First-principles data

Fe2Mn (Cmcm); DFT-PBEsol; Debye characteristic temperature from elastic data 663.7 K
Mg2Hg3ZnS6 (P3m1); PET-OMat-S (machine-learned potential); G<sub>VRH</sub> 18.53 GPa; Young's modulus E in the Hill approximation 49.82 GPa; C11 77.25 GPa; C12 42.82 GPa; C13 37.31 GPa; C33 91.76 GPa
triclinic Pb<sub>4</sub>H<sub>6</sub>Cl<sub>10</sub>Si<sub>4</sub> (P-1); DFT (LDA) (remark: doubtful); hole effective mass (harmonic mean over directions) 6.023 mₑ
orthorhombic Sb<sub>2</sub>S<sub>3</sub>, biaxially strained by -0.75% in the (100) plane; r2SCAN+D3(BJ); lattice parameter along the a axis 11.51 Å; unit cell dimension b 3.807 Å; length of lattice vector c 11.07 Å; theoretical density 4.652 g/cc; nearest-neighbor distance averaged over all atoms 2.509 Å; shortest S–neighbor distance in the first coordination shell 2.471 Å; vs expt.: Sb2S3 (Pnma): a = 11.305, b = 3.836, c = 11.223 Å (225 K, diffraction, on the paper's own axes); unstrained Sb2S3 (Pnma): density 4.64 g/cm³ (288 to 298 K)
BaAgN (C2/c), +1.2% uniaxial strain along [010]; DFT-PBEsol; theoretical smallest direct gap 0.301 eV
rhombohedral Ce<sub>2</sub>Rh<sub>3</sub>Al (R-3m), constrained to the La<sub>2</sub>Rh<sub>3</sub>Al lattice; DFT-PBEsol; density of states within about 0.2 eV of the Fermi energy 1.714 states/eV per atom; spin polarisation in the vicinity of the Fermi level 31.67 %; G<sub>VRH</sub> 36.30 GPa; Young's modulus E in the Hill approximation 97.60 GPa; C11 179.5 GPa; C12 38.64 GPa
tetragonal AlB<sub>4</sub>N<sub>5</sub> (I-4), +1.5% uniaxial strain parallel to [001]; HSE06+BSE; refractive index at 589 nm including excitonic effects 2.175
trigonal MgZn<sub>5</sub>S<sub>4</sub>Se<sub>2</sub> (P3m1), at a pressure of 1 GPa; DFT-r2SCAN; hole effective mass (harmonic mean over directions) 0.458 mₑ
rhombohedral Pb<sub>3</sub>Mg<sub>2</sub>Se<sub>5</sub> (R-3m), biaxially strained by -1% in the (11-20) plane; MACE-MPA-0 (machine-learned potential); mean atomic volume 26.0 Å³ per atom
Ni3Se4 (Fd-3m); HSE12s; theoretical E<sub>g</sub> 0.00 eV; vs expt.: Ni3Se4 (C2/m): band gap 0 eV (metallic, no gap)
monoclinic HfPt<sub>2</sub>Se<sub>4</sub>Te<sub>2</sub> (Cm), biaxially strained by -2% in the (001) plane; rev-vdW-DF2; mean atomic volume 24.0 Å³ per atom
orthorhombic Ir<sub>2</sub>Sn (Pnma); DFT-PBEsol; density of states within about 0.4 eV of the Fermi energy 0.552 states/eV per atom; G<sub>VRH</sub> 85.26 GPa; Young's modulus E in the Hill approximation 228.9 GPa; VRH Poisson's ratio 0.342; longitudinal wave velocity of the polycrystalline aggregate 4.500 km s⁻¹; v<sub>t</sub> (polycrystal) 2.203 km s⁻¹
trigonal MoSbF<sub>6</sub> (P-3); DFT (LDA) (remark: not the ground state; doubtful: the cells may be in different spin or electronic states, so their differences needn't come from the stated change); magnetic moment 0.29 μB/atom
orthorhombic C<sub>3</sub>Te<sub>2</sub> (Cmce), at a pressure of 4 GPa; r2SCAN+D4; density of states within about 0.4 eV of the Fermi energy 0.398 states/eV per atom
monoclinic Pb<sub>3</sub>SeOI<sub>2</sub> (Cm); DFT-HSE06; theoretical smallest direct gap 2.278 eV
L12 Ni<sub>3</sub>Ge, constrained to the Mn<sub>3</sub>Ge lattice; DFT-PBEsol; K<sub>0</sub> 163 GPa
monoclinic Zn<sub>4</sub>HfGeO<sub>8</sub> (C2/m); SevenNet-l3i5+D3(BJ) (machine-learned potential); G<sub>VRH</sub> 54.50 GPa; Young's modulus E in the Hill approximation 146.4 GPa; VRH Poisson's ratio 0.344; longitudinal wave velocity of the polycrystalline aggregate 5.842 km s⁻¹; v<sub>t</sub> (polycrystal) 2.852 km s⁻¹; Debye characteristic temperature from elastic data 424.5 K
tetragonal CuN<sub>3</sub> (I4<sub>1</sub>/amd), at a pressure of 8 GPa; r2SCAN-L; theoretical E<sub>g</sub> 0.94 eV; vs expt.: CuN3 (I41/a) at ambient pressure: band gap 4.17 eV
beta-Y<sub>2</sub>NCl<sub>3</sub>, -1.2% uniaxial strain parallel to [010]; DFT-r2SCAN; theoretical E<sub>g</sub> 2.37 eV
monoclinic ordered W<sub>0.25</sub>Mo<sub>0.75</sub>S<sub>0.25</sub>Se<sub>1.75</sub> (Pm); r2SCAN+D3(BJ); W-site bond length averaged over the 6 nearest neighbours 2.525 Å
monoclinic TaMo<sub>2</sub>S<sub>3</sub>Se<sub>3</sub> (Cm), biaxially strained by +1% in the (001) plane; rev-vdW-DF2; mean atomic volume 19.8 Å³ per atom
orthorhombic ordered Ba<sub>0.25</sub>Sr<sub>0.75</sub>HfO<sub>3</sub> (Amm2); SG4; mean atomic volume 13.7 Å³ per atom
rhombohedral YNi<sub>4</sub>GaAl<sub>2</sub> (R-3m); DFT-r2SCAN; E<sub>f</sub> -0.52 eV per atom
monoclinic ordered La<sub>2</sub>Os<sub>2</sub>Al<sub>0.5</sub>Ga<sub>0.5</sub> (C2); DFT-HSE06; density of states within about 0.2 eV of the Fermi energy 0.655 states/eV per atom
monoclinic Sc<sub>3</sub>S<sub>4</sub> (C2/m); DFT-r2SCAN; lattice parameter along the a axis 12.23 Å; unit cell dimension b 3.684 Å; length of lattice vector c 6.408 Å; theoretical density 3.087 g/cc; nearest-neighbor distance averaged over all atoms 2.564 Å; lattice parameter β (conventional cell) 101.3 deg
trigonal Ti<sub>3</sub>TaTl<sub>2</sub>C<sub>2</sub> (P3m1), at a pressure of 3 GPa; DFT-r2SCAN; mean atomic volume 15.1 Å³ per atom
orthorhombic ordered Cs<sub>2</sub>CuP<sub>0.5</sub>Sb<sub>0.5</sub> (Amm2); DSH; theoretical E<sub>g</sub> 2.15 eV
hexagonal InGaO<sub>3</sub> (P6<sub>1</sub>), -3% strain along [0001], no Poisson relaxation; DFT-PBEsol; strain energy 5.162 meV per atom; axial stress under uniaxial loading (tensile positive) -3.073 GPa
Bi8Te3 (R-3m); r2SCAN+D3(BJ); lattice parameter along the a axis 4.480 Å; length of lattice vector c 66.59 Å; theoretical density 8.842 g/cc; nearest-neighbor distance averaged over all atoms 3.083 Å; shortest Te–neighbor distance in the first coordination shell 3.082 Å; longest Te–neighbour distance in the first coordination sphere 3.259 Å
TiAu5As (P4/mmm); PBEsol+DMFT; largest lasting magnetic moment of any d shell in the paramagnetic regime 0.620 μ_B; largest instantaneous d-shell magnetic moment 1.748 μ_B; ratio of the quasiparticle effective mass to the band mass 1.396
monoclinic C<sub>5</sub>H<sub>4</sub>N<sub>2</sub>O<sub>2</sub> (P2<sub>1</sub>/m), at a pressure of 3 GPa; r2SCAN+D3(BJ); longest O–neighbour distance in the first coordination sphere 1.222 Å; relative change in volume ΔV/V<sub>0</sub> -11.84 %
trigonal Mg<sub>2</sub>BeCd<sub>3</sub>S<sub>6</sub> (P3m1); DFT-PBEsol; electron effective mass m* 0.21 mₑ